Relaxed structures from a DFT study of C on Li's site in LiTaO3 (R3c)

They can include metastable forms and reference structures, such as a clean host or a free molecule. Learned potentials proposed many of the starting structures, and made any amorphous part.

A periodic cell (CLi15O48Ta16, charge +1), relaxed in r2SCAN with forces of up to 0.40 eV/Å left:
80
Lattice="5.1374 -8.8982 0 -5.1374 -8.8982 0 -5.1374 -2.9661 -9.201" pbc="T T T"
Li -2.544 -16.251 -9.155
Li -5.196 -11.871 -9.163
Li -2.522 -7.462 -9.152
Ta -5.134 -14.826 -8.44
Ta -2.607 -10.458 -8.417
Ta -7.747 -10.311 -8.416
Ta -5.056 -5.928 -8.423
O -4.109 -16.138 -7.514
O -6.781 -15.06 -7.515
O -1.628 -15.016 -7.543
O -4.509 -13.288 -7.513
O -6.727 -11.698 -7.537
O -4.206 -10.57 -7.478
O -7.048 -8.868 -7.476
O -1.913 -8.875 -7.546
O -4.153 -7.251 -7.477
O -4.197 -19.444 -7.411
O -1.611 -11.711 -7.409
O -4.463 -4.431 -7.419
Li -2.6 -13.36 -6.859
Li 0.01 -8.862 -6.857
Li -2.537 -4.474 -6.873
Li -5.136 -8.895 -6.61
Ta 0.003 -11.867 -6.164
Ta -2.542 -16.293 -6.136
Ta -5.163 -11.853 -6.135
Ta -2.564 -7.449 -6.139
O -3.605 -17.598 -5.202
O -3.215 -14.777 -5.189
O -6.14 -13.19 -5.187
O -3.503 -12.116 -5.199
O -5.749 -10.343 -5.175
O -0.667 -10.345 -5.152
O -3.575 -8.707 -5.171
O -6.081 -7.638 -5.171
O -0.919 -7.62 -5.186
O -3.16 -5.87 -5.207
O -0.974 -13.201 -5.149
O -3.496 -3.14 -5.142
Li -2.663 -10.393 -4.633
Li -7.664 -10.292 -4.632
Li -5.075 -6.007 -4.632
Li 0.004 -5.932 -4.508
Ta -2.553 -13.381 -3.876
Ta -0.037 -8.894 -3.879
Ta -2.545 -4.424 -3.879
Ta -5.135 -8.898 -3.619
O -1.829 -17.991 -3.051
O -4.388 -7.215 -3.053
O -4.048 -10.385 -3.05
O -4.186 -13.593 -2.882
O 0.947 -13.52 -2.851
O -1.897 -11.856 -2.853
O 0.959 -10.215 -2.851
O 0.593 -7.365 -2.887
O -1.544 -5.723 -2.878
O -1.578 -14.702 -2.839
O -1.663 -9.076 -2.836
O -1.892 -2.912 -2.846
Li -5.102 -11.936 -2.335
Li 2.486 -7.411 -2.336
Li -2.52 -7.342 -2.331
Li 0.005 -11.867 -2.242
Ta 0.068 -14.798 -1.645
Ta -2.571 -10.459 -1.649
Ta 2.509 -10.344 -1.649
Ta 0.006 -5.933 -1.532
C -5.133 -8.899 -1.275
O -0.634 -16.586 -0.802
O -3.764 -8.957 -0.805
O -0.733 -1.166 -0.803
O -0.616 -13.359 -0.589
O -3.579 -11.719 -0.591
O 1.605 -11.652 -0.587
O -0.985 -10.575 -0.581
O 1.928 -8.826 -0.601
O -1.067 -7.267 -0.616
O 1.694 -6.186 -0.614
O -3.473 -6.148 -0.591
O -0.622 -4.329 -0.627
